Calculations on the neutral point defect H_i in MoSTe in No. 156 (36-atom supercell, elemental reference states) with SevenNet-l3i5 (machine-learned potential) (remark: doubtful: it includes the strain energy of another functional's geometry) yield a formation energy of 1.5 eV.
With r²SCAN+SOC, we obtain for PbInBa2P in No. 11 (remark: doubtful: the gap is so narrow that the bands may be crossed or inverted) a theoretical electronic band gap of 0.0 eV.
Calculations on ordered GaAs0.5Sb0.5(100) in No. 31 (10.4 Å thick layer) with HISS yield a theoretical lowest direct band-gap energy E_dir of 1.424 eV. When bulk GaAs0.5Sb0.5 (alloy, F-43m) is measured, the band gap is 0.81 eV.
With r2SCAN, we obtain for the point defect N_P in TaP (tantalum monophosphide) in No. 109 (substituted fraction x = 1/18) a substitutional energy of 1.2 eV.
Calculations on CoPS (cobalt phosphosulphide) in No. 14 with HSE06 yield a theoretical electronic band gap of 1.3 eV. In the lab, CoPS (pyrite-type derivative, tetragonal) shows a band gap of 0.4 eV (298 K).
With PBEsol, we obtain for RhIrGe4(110) in No. 141 (4.2 Å thick layer) a DOS within ~0.2 eV of EF of 0.483 states/eV per atom.
Calculations on Si substituting for O (next to 2 Mo and 2 Ni) in Ni2Mo3O8 in P63mc (1 in 16) with r²SCAN-L (remark: doubtful: the moment doesn't fit the electron count, so bands are partly filled on this k-mesh) yield a theoretical largest Eg near the Fermi energy of 0.272 eV and a theoretical energy of the lowest unoccupied state relative to the highest occupied state of 0.000 eV. Measurements on undoped Ni2Mo3O8 (polar hexagonal A2Mo3O8 (kamiokite type), P63mc) find a band gap of 1.7 eV (single crystal, optical transmittance).
Calculations on the point defect Te_P in GaIn3PSb3 in No. 160 (substituted fraction x = 1/4) with mBEEF yield a DOS within ~0.4 eV of EF of 0.129 states/eV per atom.
Calculations on Al2Ni3Co3Nb4 in No. 6 with r²SCAN+rVV10 yield a DOS within ~0.4 eV of EF of 1.105 states/eV per atom.
Calculations on the (001) surface of Ba2SnTe3 in C2/c (4.5 Å film) with HISS yield a CBM depth below vacuum of 2.9 eV.
With PBEsol, we obtain for a nanosheet of Sn2GeS2Se4 an electron effective mass m* of 0.37 m_0.
With LDA, we obtain for NaAgZnSnS4 in I-4 a transverse elastic wave velocity in the polycrystal of 1.926 km s⁻¹ and a Debye temperature from elastic constants of 228.2 K.
With r2SCAN, we obtain for AlNb4GeC2(11-20) in No. 187 (4.7 Å thick layer) a mean NN distance of 2.254 angstrom, a film thickness measured between the outermost atomic centers of 3.605 angstrom and a minimum interatomic distance of 2.058 angstrom.
Calculations on Si substituting for In (next to 2 P and 2 Sb) in In4P3Sb in Pmm2 (1 in 16) with PBEsol yield a substitutional energy of 0.9 eV.
Calculations on Ga8Al2N4As3P3 in Pm with PBEsol yield a DOS within ~0.4 eV of EF of 0.094 states/eV per atom and an energy relative to the composition-weighted average of Ga4AlN2P3 and Ga4AlN2As3 in their R3m forms of 4.269 meV atom⁻¹.
With SCAN, we obtain for Y substituting for Ca in CaCr2O6 in C2/m (1 in 4) a theoretical energy of the lowest unoccupied state relative to the highest occupied state of 0.000 eV.